Crystal	Space group	Case	Method	Remark	Result	measured
Mn3Ni5	P4/mmm, #123	-	r²SCAN	-	density 8.28 g/cm³; energy above competing phases 27 meV/atom; cohesive energy 4.34 eV/atom; states at Fermi level 0.42 per eV per atom	-
ZnIn2SnO6	R3, #146	-	derived from HSE06, and from the study of doping limits (r2SCAN, against HSE06's band edges)	-	span between the two doping limits 1.34 eV	-
MnAu3In20Se32	Fmm2	-	r2SCAN+rVV10	the magnetic order is undecided	net magnetic moment 0.09 μB/atom	-
LiH2SeI	Pmma, #51	-	optB86b-vdW	-	net magnetic moment 0.00 μB/atom	-
Mo2O5	Pmmn	-	r2SCAN+U	-	bulk modulus 111 GPa	-
Al15Sn8WO32	P1, #1	-	r²SCAN	-	bulk modulus 55 GPa	-
Sc2AsS	R-3m, #166	C interstitial defect	r²SCAN	-	binding energy of one added C atom -2.91 eV; volume that one added C atom takes up 12.6 Å³; change of the cell's net moment with one C atom added 0.00 μB	-
alpha-LiAlO2	-	(10-17) facet	r2SCAN+rVV10	-	surface energy 1.44 J/m2	-
K2(SeH)Br	P2_1/m, #11	-	G₀W₀@r2SCAN (with r2SCAN's spin-orbit coupling added)	-	computed least direct gap by G0W0 with spin-orbit coupling 5.62 eV; computed excess of the least direct gap over the band gap by G0W0 with spin-orbit coupling 0.00 eV	-
Bi2NiO6	P4_2/mnm, #136	-	r2SCAN+U	-	swelling on filling with Li 15.7 %; mean voltage on filling with Li 3.27 V; energy above rivals once filled with Li 37 meV per atom; Li atoms taken up per formula unit 2; mean binding energy of Li in the voids 3.27 eV	-
Zn4OS3	P-43m, #215	-	r²SCAN	-	formation energy -1.07 eV/atom	-
Sr2La2O5	Cc	-	HSE	-	computed band gap 5.34 eV	-
LaZn2PN4	I-42m	-	r²SCAN	-	shear modulus 80 GPa; Young's modulus 206 GPa	-
KAuTe	P6_3/mmc, #194	(11-23) facet	r²SCAN	-	surface energy 0.25 J/m2	-
CuC6N4H6	P2_1/c, #14	-	r2SCAN+rVV10	-	density 1.93 g/cm³; energy above competing phases 226 meV/atom; cohesive energy 4.88 eV/atom	-
Ag5Au2	C2/c, #15	-	r²SCAN	-	volume 17.4 Å³/atom	-
Sr3EuRhO6	R-3c, #167	-	r²SCAN	-	largest atomic moment 6.05 μB; magnetisation 0.00 T; lead of parallel spins over the best other order -3 meV per magnetic atom	-
InGaSnO5	Pnma	-	HSE	-	computed least direct gap 3.40 eV; computed band gap with spin-orbit coupling 3.36 eV	-
CaSn2F6	P2_1/c, #14	-	r2SCAN+rVV10	-	net magnetic moment 0.00 μB/atom	-
Zr3Ta3N	Fd-3m, #227	O interstitial defect	LDA	-	binding energy of one added O atom 5.47 eV; volume that one added O atom takes up 2.8 Å³; change of the cell's net moment with one O atom added 0.00 μB	-
AgCd2InS4	I-42m, #121	-	r2SCAN+rVV10	-	shear modulus 15 GPa; Young's modulus 41 GPa	-
KLiTe	P4/nmm	-	HSE06+D3	-	volume 27.3 Å³/atom	volume 30.12 Å³/atom (diffraction)
Sc8FeCu2	C2/m, #12	-	r²SCAN	-	shear modulus 37 GPa; Young's modulus 95 GPa	-
NiTiWO6	P4_2nm, #102	-	r2SCAN+U	-	computed least direct gap 2.40 eV	-
Ca2InN	Cmcm	(150) surface	r²SCAN	-	work function 2.95 eV	-
SrCaCo(PO4)2	P-1, #2	-	r2SCAN+U	-	shear modulus 39 GPa; Young's modulus 102 GPa	-
Li2CdSiSe4	I-4, #82	(100) facet	band alignment in G0W0 (on r2SCAN's bands)	about 1.0 eV less on a face of like energy; a learned potential puts a cut that couldn't be used 0.10 J/m² lower	margin for making hydrogen at pH 7 by G0W0 1.06 eV; limiting margin for splitting neutral water by G0W0 at the most stable face 1.06 eV	-
Ta3Os2	I4/mmm, #139	(112) facet	r²SCAN	-	surface energy 2.64 J/m2	-
ordered Zn2Hf0.125Ti0.875O4	C2/m, #12	(11-1) facet	r²SCAN	-	surface energy 1.22 J/m2	-
Re3Ni7	C2/m, #12	-	r²SCAN	-	density 13.70 g/cm³; energy above competing phases 139 meV/atom; cohesive energy 5.43 eV/atom; states at Fermi level 0.88 per eV per atom	-
gamma-Bi2MoO6	-	-	r²SCAN	-	formation energy -1.75 eV/atom	-
Li4Sr3Ge2N6	C2/m, #12	-	r²SCAN	-	density 4.46 g/cm³; energy above competing phases -14 meV/atom; cohesive energy 3.94 eV/atom	-